DFT results

Within r2SCAN+rVV10, Br2 Co5 S4 (P-3m1) is found to have a magnetic moment of 0.00 μB per atom. F5 Sc1 Sr1 (Cmcm) was studied in r2SCAN+rVV10, where its density equals 3.40 g/cm³, its energy above competing phases equals 94 meV/atom and its cohesive energy equals 5.73 eV/atom. Au2 Cs2 Sn1 (I-42d) was studied in DFT (r2SCAN), where its volume equals 37.7 Å³ per atom. Within DFT (r2SCAN), As1 Li1 Mn1 Rh1 (F-43m) is found to have a largest atomic moment of 3.89 μB, a magnetisation of 0.86 T, a size of the spin polarisation at Fermi level of 75 % and a lead of parallel spins over the best other order of 94 meV per magnetic atom. Within r2SCAN+rVV10, F10 Pb3 Sr2 (R-3m) is found to have a volume of 16.6 Å³ per atom. Within LAK, Be1 Na1 P1 (P-6m2) is found to have a volume of 17.2 Å³ per atom. Within DFT-PBE, DyRuB2 (Pnma) is found to have a volume of 12.5 Å³ per atom. Ag1 Cd2 In1 Se4 (I-4) was studied in hybrid DFT (HSE06), where its calculated least direct gap equals 1.15 eV. cubic double perovskite Rb₂NaBiF₆ was studied in r2SCAN+rVV10, where its density equals 4.84 g/cm³ and its cohesive energy equals 3.94 eV/atom. KNaAl2Te4 (I-4) was studied in hybrid DFT (HSE06), where its calculated band gap equals 2.86 eV. When Ga1 O4 Ta1 (P2/c) is measured, the band gap is 4.61 eV (powder, diffuse reflectance). Within DD-r2SCANH with spin-orbit coupling, Ga1 O4 Ta1 (Pc) is found to have a calculated band gap of 5.56 eV. Co3 Ir1 S8 (R-3) (pair: Co Ir) was studied in PET-OMATPES, in a cluster expansion on structures that the potential relaxed and DFT didn't, where its disordering temperature by a learned potential's cluster expansion equals 195 K, its temperature of full disorder by a learned potential's cluster expansion equals 199 K, its share of antisites at 1000 K by a learned potential's cluster expansion equals 75 % and its ordering energy by a learned potential's cluster expansion equals 6 meV per atom. Within r2SCAN+rVV10, (H₃O)Cl·H₂O (Cm) is found to have a formation energy of -1.01 eV per atom. Within DFT (r2SCAN), Ce2Mn2Co15 (R-3m) is found to have a magnetic moment of 1.53 μB per atom. Within r2SCAN+rVV10, Bi3 O2 Se3 (I4/mmm) is found to have a magnetic moment of 0.00 μB per atom. In experiments on Ba1 Bi1 Na1 (P-62m), the volume is 36.16 Å³/atom (diffraction). Ba1 Bi1 Na1 (P-62m) was studied in HSEsol, where its volume equals 35.9 Å³ per atom. Cr3 F5 O2 (C2/c) was studied in r2SCAN+U, where its magnetic moment equals 0.00 μB per atom. When Fe3Al2Si3 (P-1) is measured, the volume is 12.54 Å³/atom (293 K, diffraction). Within DFT (r2SCAN), Fe3Al2Si3 (P-1) is found to have a volume of 12.0 Å³ per atom. Cd1 Hf1 Li2 S4 (Pmn2₁) was studied in hybrid DFT (HSE06), where its magnetic moment equals 0.00 μB per atom. Within r2SCAN+rVV10, Cs2 O3 S2 Si2 (Cmc2₁) is found to have a density of 3.67 g/cm³, an energy above competing phases of -13 meV/atom and a cohesive energy of 5.13 eV/atom. Within hybrid DFT (HSE06), Ga1 Li1 Mg4 O6 (P3₁12) is found to have a magnetic moment of 0.00 μB per atom. As measured, Ag2O (Pn-3m) has a density of 7143 kg/m³ (290 K). hexagonal Ag₂O was studied in r2SCAN+D4, where its density equals 9.16 g/cm³, its energy above competing phases equals 80 meV/atom and its states at Fermi level equals 0.46 per eV per atom. Within DFT (r2SCAN), As1 Li1 Mg3 Pt2 (Cmme) is found to have a density of 7.40 g/cm³, an energy above competing phases of 187 meV/atom, a cohesive energy of 3.71 eV/atom and a states at Fermi level of 0.25 per eV per atom. Within DFT (r2SCAN), Co1 Si1 W4 (I422) is found to have a density of 16.03 g/cm³, a cohesive energy of 6.94 eV/atom and a states at Fermi level of 0.81 per eV per atom.